Simulation summary

Measurements on MgZnO2 (alloy, P63mc) find a band gap of 4.5 eV (film). DSH gives MgZnO2 (I41/amd) (-1.5% biaxial strain in the (001) plane) a calculated smallest direct gap of 5.852 eV. HSE06 hybrid DFT gives Be2Cd3S3Te2 (R3m) a volume of 24.3 Å³ per atom. r2SCAN meta-GGA gives FrKI$_{2}$ (R-3m) (+1.5% (0001) biaxial strain) a lowest optical phonon at the zone centre (negative if imaginary) of 45.33 cm⁻¹, a mean electronic relative permittivity of 2.718, a long-wavelength refractive index (mean over directions) of 1.649 and a birefringence (extraordinary less ordinary index) of 0.010. GAM predicts that LaYO2 (R-3m) (at 4.5 GPa) has a volume of 20.4 Å³ per atom. HSE06 hybrid DFT predicts that CaSc$_{2}$In$_{3}$ (P2/m) has a density of states within about 0.4 eV of the Fermi level of 0.591 states/eV per atom and a highest zone-centre vibration of the computed cell of 232.2 cm⁻¹. DFT (PBEsol) gives RbKS$_{5}$ (Cm) (fixed RbKSe$_{5}$ cell) (remark: without LO-TO splitting) a highest zone-center phonon of 488 cm⁻¹. HSE06 hybrid DFT gives MgHgZnSe$_{3}$ (P3m1) (-3% (11-20) biaxial strain) a calculated band gap of 1.17 eV. rVV10 gives alpha-GeS (ε_[001] = +1.6%, uniaxial) an energy relative to the unstrained cell of 0.379 meV/atom and a uniaxial stress, positive in tension of 0.337 GPa.